Computed values

Calculations on NiAs-type magnesium selenide (under biaxial strain of +3% in the (0001) plane) with PBEsol on HSE06 bands + spin-orbit coupling yield a direction-averaged μe at 300 K of 375.3 cm2/V·s, a mean mobility of electrons parallel to the strained plane at T = 300 K of 400.2 cm2/V·s, a 300 K electron mobility, perpendicular to the plane of strain of 325.6 cm2/V·s, a p-type carrier mobility at 300 K (orientational average) of 37.74 cm2/V·s, a mean μp within the strained plane at T = 300 K of 16.73 cm2/V·s and a p-type carrier mobility at 300 K, perpendicular to the plane of applied strain of 79.78 cm2/V·s.

With r2SCAN, we obtain for AuRhS2 (R-3m) a hole effective mass mh* harmonically averaged over directions of 0.816 m_0, an isotropic shear modulus μ (Hill approximation) of 36.58 GPa, a VRH Young's modulus of 99.31 GPa, a C11 of 151.4 GPa and a C12 of 64.47 GPa.

Calculations on orthorhombic Pb4GeSn3 (Cmm2, orthorhombic) with PBEsol (remark: without LO-TO splitting) yield a top zone-centre optical mode of 188 1/cm.

With r2SCAN+D3(BJ), we obtain for tetragonal Ta2Se (P4/nmm, tetragonal) (+0.8% [100] uniaxial strain) a mean atomic volume of 18.7 Å³/atom. In the lab, unstrained Ta2Se (P4/nmm) shows a volume of 18.67 Å³/atom (diffraction).